First-principles data

cuprite (Cu$_2$O), at p = 8 GPa | LDA | hole effective mass m$_h$* harmonically averaged over directions 0.311 m_0 [experiment: Cu2O (cuprite, Pn-3m) at ambient pressure: hole mass 0.58 m_e]
3C-SiC in F$\bar{4}$3m, biaxial ε$_∥$ = +1.5%, (110) plane | RPBE | hole effective mass m$_h$* harmonically averaged over directions 0.487 m_0 | total energy per atom referenced to zero strain 7.631 meV atom⁻¹ | half-trace of the in-plane stress tensor (compression negative) 7.572 GPa [experiment: unstrained SiC (3C, F-43m): hole mass 0.45 m_e]
K2PtBr4 in P4/mmm, -1% biaxial strain in the (001) plane | LAK (remark: doubtful) | hole effective mass m$_h$* harmonically averaged over directions 3.424 m_0
ZnSe, at p = 1.5 GPa | AM05 | hole effective mass m$_h$* harmonically averaged over directions 0.235 m_0 [experiment: ZnSe (zincblende, F-43m) at ambient pressure: hole mass 0.6 m_e]
wurtzite BP, biaxially strained by +2.4% in the (11$\bar{2}$0) plane, cell otherwise fixed | PBE+rVV10L | hole effective mass m$_h$* harmonically averaged over directions 0.361 m_0 | total energy per atom referenced to zero strain 18.02 meV atom⁻¹ | half-trace of the in-plane stress tensor (compression negative) 9.874 GPa
NaInO$_2$ in R$\bar{3}$m, -2.25% uniaxial strain parallel to [0001] | PBE+D4 (remark: doubtful) | hole effective mass m$_h$* harmonically averaged over directions 1.573 m_0
BaMg$_2$Sb$_2$ in P$\bar{3}$m1 | AM05 | hole effective mass m$_h$* harmonically averaged over directions 0.225 m_0
hexagonal La$_2$O$_2$S, biaxial ε$_∥$ = +1.5%, (0001) plane | r²SCAN | hole effective mass m$_h$* harmonically averaged over directions 1.795 m_0 | total energy per atom referenced to zero strain 4.676 meV atom⁻¹ | half-trace of the in-plane stress tensor (compression negative) 2.579 GPa
BN in F-43m, at 2 GPa | RPBE | hole effective mass m$_h$* harmonically averaged over directions 0.533 m_0
chalcopyrite LiGaTe2 in I-42d, at 1 GPa | GGA-PBEsol | hole effective mass m$_h$* harmonically averaged over directions 0.328 m_0 | G$_H$ 12.34 GPa | Young's modulus E in the Hill approximation 33.02 GPa | c$_{11}$ 44.83 GPa | c$_{12}$ 24.60 GPa
ordered Cs$_{0.25}$K$_{0.75}$H in Pm$\bar{3}$m | r2SCAN+D3(BJ) | hole effective mass m$_h$* harmonically averaged over directions 0.880 m_0 | KH–CsH mixing energy (Fm$\bar{3}$m endmembers as reference) 40.42 meV atom⁻¹
GaAl$_2$As$_2$Sb in I$\bar{4}$m2 | GGA-PBEsol | hole effective mass m$_h$* harmonically averaged over directions 0.153 m_0 | G$_H$ 35.54 GPa | Young's modulus E in the Hill approximation 89.90 GPa | c$_{11}$ 118.2 GPa | c$_{12}$ 25.26 GPa
hexagonal diamond Si, at p = 8 GPa | revPBE | hole effective mass m$_h$* harmonically averaged over directions 0.276 m_0 [experiment: Si (Fd-3m) at ambient pressure: hole mass 0.52 m_e (density-of-states, heavy and light bands, split-off band excluded)]
CaZn$_2$As$_2$ in P$\bar{3}$m1 | r²SCAN | hole effective mass m$_h$* harmonically averaged over directions 0.181 m_0
Li8I7Cl in Fm-3m | GGA-PBEsol | hole effective mass m$_h$* harmonically averaged over directions 0.636 m_0 | G$_H$ 13.51 GPa | Young's modulus E in the Hill approximation 34.12 GPa | c$_{11}$ 38.36 GPa | c$_{12}$ 16.72 GPa | c$_{44}$ 15.68 GPa
AlN | AM05 | hole effective mass m$_h$* harmonically averaged over directions 0.636 m_0
ordered Mg$_{0.5}$Cd$_{0.5}$Te in P$\bar{4}$m2 | GGA-PBE | hole effective mass m$_h$* harmonically averaged over directions 0.283 m_0 | CdTe–MgTe mixing energy (F$\bar{4}$3m endmembers as reference) 2.590 meV atom⁻¹
tetragonal perovskite PbTiO$_3$ | GGA-PBEsol | hole effective mass m$_h$* harmonically averaged over directions 0.469 m_0 | G$_H$ 46.88 GPa | Young's modulus E in the Hill approximation 118.0 GPa | c$_{11}$ 250.2 GPa | c$_{12}$ 104.6 GPa [experiment: Young's modulus 81 GPa (298 K), C11 237 GPa (tetragonal), C12 101 GPa (Brillouin scattering)]
Ba3SrF8 in Pm-3m | GGA-PBEsol | hole effective mass m$_h$* harmonically averaged over directions 3.148 m_0 | G$_H$ 27.63 GPa | Young's modulus E in the Hill approximation 72.59 GPa | frequency of the highest optical mode at Γ in the computed cell 330.3 cm-1 | SrF$_2$–BaF$_2$ mixing energy (Fm$\bar{3}$m endmembers as reference) 9.389 meV atom⁻¹ | Poisson's ratio ν$_H$ in the Hill approximation 0.314
Ruddlesden-Popper Sr2TiO4 in I4/mmm, -2% biaxial strain in the (001) plane | r²SCAN | hole effective mass m$_h$* harmonically averaged over directions 1.435 m_0 | total energy per atom referenced to zero strain 10.65 meV atom⁻¹ | half-trace of the in-plane stress tensor (compression negative) -6.267 GPa
AlSb, +1.8% shear, axes [001] and [110] | GGA-PBE | hole effective mass m$_h$* harmonically averaged over directions 0.170 m_0 | total energy per atom referenced to zero strain 1.112 meV atom⁻¹ | shear stress 0.654 GPa [experiment: unstrained AlSb (F-43m): hole mass 0.39 m_e]
rock-salt CaS in Fm-3m, -0.75% biaxial strain in the (001) plane | GLLB-SC | hole effective mass m$_h$* harmonically averaged over directions 0.587 m_0
B$_4$P$_3$N in P$\bar{4}$3m | GFN1-xTB (tight binding) | hole effective mass m$_h$* harmonically averaged over directions 0.313 m_0 | G$_H$ 159.8 GPa | Young's modulus E in the Hill approximation 376.9 GPa | frequency of the highest optical mode at Γ in the computed cell 831.3 cm-1 | BP–BN mixing energy (F$\bar{4}$3m endmembers as reference) 303.7 meV atom⁻¹ | Poisson's ratio ν$_H$ in the Hill approximation 0.179
HfPtSi in F-43m, +1.2% biaxial strain in the (001) plane | GLLB-SC | hole effective mass m$_h$* harmonically averaged over directions 0.399 m_0